Simulation summary

Formula, Space group, Case, experiment, Method, Result
cubic germanium telluride, "Fm3̄m, #225", -, GeTe (R3m): bulk modulus = 36.7 GPa (resonant ultrasound spectroscopy at room temperature), r2SCAN, bulk modulus 52 GPa
Ti8In4CN3, P-3m1, (10-10) surface, -, r2SCAN, surface energy 1.60 J/m²